{"compound": "CuNb2CS2", "space_group": "P3m1, #156", "method": "HSE12s", "average volume per atom [Å3/atom]": 14.6}
{"compound": "ZrS2", "space_group": "R-3m, #166", "system": "+1.5% (0001) biaxial strain", "method": "vdW-DF2", "average volume per atom [Å3/atom]": 25.8}
{"compound": "LiNaTe", "space_group": "P42/mmc, #131", "lab value": "LiNaTe (Pnma): volume = 25.07 Å³/atom (diffraction)", "method": "optB86b-vdW", "average volume per atom [Å3/atom]": 27.9}
{"compound": "3C-SiC", "system": "+0.5% (110) biaxial strain", "lab value": "unstrained SiC (F-43m): volume = 10.35 Å³/atom (diffraction)", "method": "r²SCAN", "average volume per atom [Å3/atom]": 10.4}
{"compound": "HfSnS4", "space_group": "R3m, #160", "method": "LDA", "average volume per atom [Å3/atom]": 20.6}
{"compound": "zinc-blende AlAs", "space_group": "F-43m", "system": "at 6 GPa", "lab value": "AlAs (F-43m) at ambient pressure: volume = 22.67 Å³/atom (diffraction)", "method": "LDA", "average volume per atom [Å3/atom]": 20.9}
{"compound": "ZnMnNiSr", "space_group": "R3m, #160", "method": "r²SCAN+rVV10", "average volume per atom [Å3/atom]": 21.2}
{"compound": "Ag2Li2KNBr2", "space_group": "R-3m, #166", "method": "PET-OMat-S (machine-learned potential)", "average volume per atom [Å3/atom]": 20.8}
{"compound": "NbCo2Cu", "space_group": "Fm-3m", "system": "-1.5% biaxial strain in the (001) plane", "method": "HSE", "average volume per atom [Å3/atom]": 12.0}
{"compound": "AgTi2", "space_group": "I4/mmm, #139", "system": "under uniaxial strain of -1.5% in the [001] direction", "method": "SevenNet-l3i5 (machine-learned potential)", "average volume per atom [Å3/atom]": 17.4}
{"compound": "LaLuN2", "space_group": "R-3m, #166", "method": "GGA-PBEsol", "average volume per atom [Å3/atom]": 15.4}
{"compound": "Zn2SnO4", "space_group": "Cmmm", "method": "r²SCAN-L", "average volume per atom [Å3/atom]": 11.9}